Calculated properties

Calculations on Sc3CoNi2 in P4/mmm with PBEsol+SOC yield a density of states N(E) averaged over approximately E_F ± 0.4 eV of 0.667 states/eV per atom, a maximum local spin moment of 0.375 Bohr magnetons and a maximum absolute local orbital moment of 0.023 Bohr magnetons.
Calculations on BeSnPAs in I212121 with DFT-PBEsol yield a reciprocal of the direction-averaged inverse hole effective mass of 0.179 m_e, an arithmetic mean of the Voigt and Reuss shear moduli of 46.66 GPa, a Hill Young's modulus E_H of 115.2 GPa, a ν_H of 0.235, an aggregate compressional wave velocity V_P of 5.358 km/s and a S-wave velocity of the polycrystalline material of 3.154 km/s.
Calculations on ordered Si1.5Ge1.5N4 in R-3m with MACE-MPA-0 (machine-learned potential) yield a formation energy of -0.53 eV per atom.
With DFT-HSE06, we obtain for Cd2Mg3S3Se2 in R3m a minimum optical phonon frequency ω_min at the Γ point (imaginary modes negative) of 28.34 cm^-1.
With HSE12s, we obtain for Heusler ScCu2In in Fm-3m (+2% biaxial strain in the (001) plane) (remark: without LO-TO splitting) a highest Γ-point phonon frequency of 237 cm^-1.
With DFT-r2SCAN, we obtain for the hafnium gallium boride Hf2GaB6 in P6/mmm a room-temperature resistivity of 16.5 μΩ-cm.
Calculations on lithium niobite (LiNbO2) with DFT-r2SCAN yield an a-axis length of 2.903 angstrom, a c-axis lattice parameter of 10.44 angstrom, a crystal density of 5.748 g/cc, a mean distance to the closest neighbouring atom of 2.118 angstrom, a min. Nb–1NN distance of 2.136 angstrom and a longest Nb bond length in the first coordination shell of 2.136 angstrom. In the lab, it shows a = 2.9, c = 10.46 Å (experimental value quoted from earlier work).
With DFT-r2SCAN, we obtain for the barium zinc bismuth hydride BaZnBiH in P3m1 a V/N of 24.7 Å³/atom.
Calculations on Bi3SbS4Te2 in Pm with HSE06+D3(BJ) yield a calculated bandgap energy of 1.42 eV.
With DFT-PBEsol, we obtain for ordered TiIn0.5Ga0.5 in P4/mmm a basal-plane ρλ of 9.172 10⁻¹⁶ Ω m² and a ρλ along the c-axis of 38.30 10⁻¹⁶ Ω m².
Calculations on B2 NiMn in Pm-3m with HSE12 yield a magnetic moment per atom of 2.50 μB/atom.
Calculations on Rb2H2S in I4/mmm with DFT-HSE06 yield a calculated bandgap energy of 4.01 eV.
Calculations on the barium ruthenium copper nitride Ba2RuCuN in P4/mmm with DFT-PBEsol yield a V/N of 23.7 Å³/atom.
With EAM (force field), we obtain for TiPd7 in Fm-3m a bulk modulus of 165 GPa.
Calculations on CuAl2 in Cmmm with HSE12s yield a density of states N(E) averaged over approximately E_F ± 0.2 eV of 0.294 states/eV per atom.
Calculations on SnZn3Se3Te in R3m with DFT-r2SCAN yield a V/N of 27.4 Å³/atom.